Computed values

β-FeO4S was studied in GGA-PBEsol, where its lattice constant a equals 8.683 Å, its lattice constant b equals 6.681 Å, its lattice constant c equals 4.807 Å, its density equals 3.618 g/cm³, its mean distance to the nearest neighbour equals 1.568 Å and its shortest distance from S to its first shell of neighbours equals 1.474 Å. Experiment gives it a = 8.704, b = 6.801, c = 4.787 Å (293 K, diffraction, on the paper's own axes). Experiment gives FeO4S (α, CrVO4 type, Cmcm) a density of 3.65 g/cm³ (powder, X-ray density). Al4Co2Sm5 in Pbam was studied in GGA-PBE, where its lattice constant a equals 7.828 Å, its lattice constant b equals 17.57 Å and its lattice constant c equals 3.604 Å. Within r2SCAN meta-GGA, BaSnF6 in R-3 is found to have a lattice constant a of 7.386 Å, a lattice constant c of 7.381 Å, a density of 5.286 g/cm³, a mean distance to the nearest neighbour of 2.083 Å and a longest distance from Ba to its first shell of neighbours of 2.911 Å. When it is measured, a = 7.428, c = 7.418 Å (single crystal, single-crystal X-ray diffraction). Within r2SCAN meta-GGA, As5In8P3 in Pm (biaxial ε∥ = -2%, (001) plane) is found to have a lattice constant a of 7.237 Å, a lattice constant b of 4.180 Å, a lattice constant c of 14.30 Å, a density of 5.398 g/cm³, a mean distance to the nearest neighbour of 2.568 Å and a shortest distance from As to its first shell of neighbours of 2.592 Å. Within DFT-LDA, MgO2Zn in P-4m2 is found to have a lattice constant a of 3.216 Å, a lattice constant c of 4.428 Å, a density of 4.411 g/cm³, a mean distance to the nearest neighbour of 1.950 Å, a shortest distance from Zn to its first shell of neighbours of 1.958 Å and a longest distance from Zn to its first shell of neighbours of 1.958 Å. N2OSi2 in I4/mmm (at a pressure of 4.5 GPa) was studied in GGA-PBEsol, where its lattice constant a equals 3.452 Å, its lattice constant c equals 8.951 Å, its density equals 3.120 g/cm³, its mean distance to the nearest neighbour equals 1.703 Å and its mean distance from the Si site to its 5 nearest neighbours equals 1.791 Å. Experiment gives N2OSi2 (orthorhombic, Cmc21) at ambient pressure a density of 2.81 g/cm³ (theoretical density). SrCo2O3 in Cmmm (-1.6% biaxial strain in the (010) plane) was studied in GGA-PBE, where its lattice constant a equals 3.773 Å, its lattice constant b equals 11.53 Å, its lattice constant c equals 3.625 Å, its density equals 5.337 g/cm³, its mean distance to the nearest neighbour equals 1.994 Å and its shortest distance from Co to its first shell of neighbours equals 1.860 Å. BaBrI in F-43m (at a pressure of 2 GPa) was studied in GGA-PBEsol, where its lattice constant a equals 7.747 Å, its density equals 4.916 g/cm³, its mean distance to the nearest neighbour equals 3.355 Å, its shortest distance from I to its first shell of neighbours equals 3.355 Å, its longest distance from I to its first shell of neighbours equals 3.355 Å and its change in volume equals -6.701 %. Experiment gives BaBrI (Pnma) a density of 5.2 g/cm³ (single crystal, Eu-doped). Within GGA-PBE, FeNi3B2 in Fmm2 (+1.5% biaxial strain in the (100) plane) is found to have a lattice constant a of 4.163 Å, a lattice constant b of 7.232 Å, a lattice constant c of 7.176 Å, a density of 7.795 g/cm³, a mean distance to the nearest neighbour of 2.136 Å and a shortest distance from B to its first shell of neighbours of 2.082 Å. Within GGA-PBE, CoRu11 in Pmm2 is found to have a lattice constant a of 2.714 Å, a lattice constant b of 12.77 Å, a lattice constant c of 4.684 Å, a density of 11.98 g/cm³ and a mean distance to the nearest neighbour of 2.627 Å. Within r2SCAN meta-GGA, CuIn in R-3m is found to have a lattice constant a of 3.133 Å, a lattice constant c of 12.56 Å, a density of 8.320 g/cm³ and a mean distance to the nearest neighbour of 2.767 Å. AlLuO3 in R3c was studied in GGA-PBEsol, where its lattice constant a equals 5.219 Å, its lattice constant c equals 12.75 Å, its density equals 8.282 g/cm³, its mean distance to the nearest neighbour equals 1.939 Å and its shortest distance from Lu to its first shell of neighbours equals 2.186 Å. In experiments on AlLuO3 (Pnma), the density is 8.4 g/cm³ (298 K, Ce-activated).